DFT results

Compound	Symmetry	Case	Method	Remark	Result	observed
tetragonal PbO	P4/nmm	lattice fixed to that of SnO	r2SCAN+rVV10	without LO-TO splitting	highest phonon wavenumber at q = 0 (without LO–TO splitting) 503 cm^-1	-
rhombohedral Mg₄InSb	R3̄m	-	DFT (PBEsol)	-	unit cell dimension a 4.770 Å; cell parameter along the c axis 23.63 Å; theoretical density 3.571 g/cm³; mean nearest-neighbour (NN) spacing 2.851 Å	-
rocksalt ScN	Fm3̄m	-	DFT (r2SCAN)	-	cell volume per atom 11 Å^3/atom	volume = 11.39 Å³/atom (diffraction)
SnGeSe₄	-	2D sheet, under an in-plane biaxial strain of -2.4%	SCAN	-	calculated band-gap energy 0.3 eV	-
CuAu3	Pm-3m	-	DFT (PBE)	doubtful	DOS within ~0.2 eV of E_F 0.267 states/eV per atom; Fermi velocity averaged over the Fermi surface 9.017 10⁵ m/s	-
ScInSi2O7	C2	+3% uniaxial strain along [010], other dimensions held	MACE-MPA-0 (machine-learned potential)	-	strain energy 7.337 meV per atom; uniaxial tensile stress (negative in compression) 6.343 GPa	-
orthorhombic LuYIn₂O₆	Imm2	-	r2SCAN+D3(BJ)	without LO-TO splitting	highest phonon wavenumber at q = 0 (without LO–TO splitting) 665 cm^-1	-
rhombohedral SnZnS₂	R3̄m	-	rev-vdW-DF2	-	cell volume per atom 25 Å^3/atom	-
tetragonal NaGaS₂	I4̄2d	-	PET-MAD-S 1.6 (machine-learned potential)	-	G_VRH 10.55 GPa; VRH-averaged elastic modulus E 28.85 GPa; Poisson's ratio (Hill) 0.368; polycrystalline longitudinal sound velocity 4.197 km/s; polycrystalline transverse sound velocity 1.920 km/s; Θ_D (elastic) 227.3 K	-
tetragonal Sr₂CrCoO₆	P4/mmm	-	LAK	-	DOS within ~0.2 eV of E_F 0.519 states/eV per atom; spin polarisation near the Fermi level 41.09 %; largest atomic spin magnetic moment 2.521 μ_B	-
orthorhombic MgHgZnTe₃	Imm2	uniaxial strain ε = -1% along [010]	DFT (LDA)	-	CBM effective mass 0.06 m0	-
monoclinic TaWPt₂Te₈	P2/m	-	PET-MAD-S 1.6 (machine-learned potential)	without LO-TO splitting	highest phonon wavenumber at q = 0 (without LO–TO splitting) 185 cm^-1	-